ordered RhSeBr0.5Cl0.5 [Cm] by r²SCAN+rVV10 => electron effective mass m* 0.56 m0
VFeCo2 [P4/mmm] by r2SCAN => Bader partial charge averaged over V sites 1.02 e, Bader partial charge averaged over Fe sites -0.07 e, Bader partial charge averaged over Co sites -0.48 e
Sc10Ge6C [P-31m] by r2SCAN => Bader partial charge averaged over Sc sites 1.49 e, Bader partial charge averaged over Ge sites -2.08 e, Bader partial charge averaged over C sites -2.42 e
Ni3GeAs [Pmmn] by r2SCAN => absorptive part of the interband relative permittivity at 0.5 eV 72, absorptive part of the interband relative permittivity at 0.75 eV 45, absorptive part of the interband relative permittivity at 1 eV 34, absorptive part of the interband relative permittivity at 1.25 eV 26, absorptive part of the interband relative permittivity at 1.5 eV 17, absorptive part of the interband relative permittivity at 2 eV 13
GaSnS2 [I4/mcm] by r2SCAN => absorptive part of the interband relative permittivity at 3 eV 3.9, absorptive part of the interband relative permittivity at 5 eV 11
Sr3B2N4 [P212121] by r²SCAN shifted to the HSE06 gap => n(0) 1.99, optical permittivity ε_opt 3.95, real refractive index (589 nm) 2.05, birefringence in the long-wavelength limit 0.204, birefringence Δn at 589 nm 0.231, Abbe value 23
CsNbB2O6 [Pmn21] by GW (G0W0@r²SCAN) => calculated smallest direct band-gap energy Eg,dir 6.12 eV, Z factor at the valence band edge 0.76, quasiparticle weight at the conduction band minimum 0.80, calculated band gap with SOC 5.80 eV, calculated direct gap Eg,dir with spin-orbit coupling included 6.11 eV
IrZn [P-6m2] by r2SCAN => energy width ΔE of the hyperbolic window 0.00 eV, mean interband ε″ (800–2500 nm) 18
CaNbO3 [Imma] by r2SCAN => atomic volume 12.3 Å3/atom
γ-LiV2O5 by r²SCAN+U => atomic volume 11.6 Å3/atom [measured: volume 11.66 Å³/atom (diffraction)]
YScC [C2/m] by r²SCAN+rVV10 => elastic constant C44 65.7 GPa, elastic constant C55 29.1 GPa, elastic constant C66 23.6 GPa, elastic constant C15 13.9 GPa, elastic constant C25 -0.2 GPa, elastic constant C35 -30.8 GPa
La3FeSiS7 [P63] by r2SCAN => Bader partial charge averaged over La sites 1.92 e, Bader partial charge averaged over Fe sites 0.78 e, Bader partial charge averaged over Si sites 2.71 e, Bader partial charge averaged over S sites -1.32 e
K2PtCl3F [Amm2] by r²SCAN+rVV10 => closest Pt–F contact distance 2.05 angstrom, closest Pt–Cl contact distance 2.26 angstrom, closest K–F contact distance 2.74 angstrom
K2TlAs [P21/m] by r2SCAN => r²SCAN energy gap without spin-orbit interaction 0.72 eV
Sc4GeSe2S [P2/m] by r2SCAN => plasma frequency ωp 3.85 eV, rms band velocity at the Fermi level 5.46 ×10⁵ m/s, λ × ρ0 19.0 ×10⁻¹⁶ Ω m², ωp,min 3.28 eV, highest plasma frequency ωp in any direction 4.36 eV, product of resistivity and electron mean free path along the most favourable axis 15.8 ×10⁻¹⁶ Ω m²
Cs3KNa2I6 [C2/m] by r²SCAN+rVV10 => zz component of the K electric-field-gradient tensor in its principal axis system 0.77 ×10²¹ V/m², η of the EFG at K 0.45, magnitude of the K quadrupole coupling constant 1.12 MHz, highest ν_NQR(K) 0.578 MHz, zz component of the Na electric-field-gradient tensor in its principal axis system 0.187 ×10²¹ V/m², η of the EFG at Na 0.47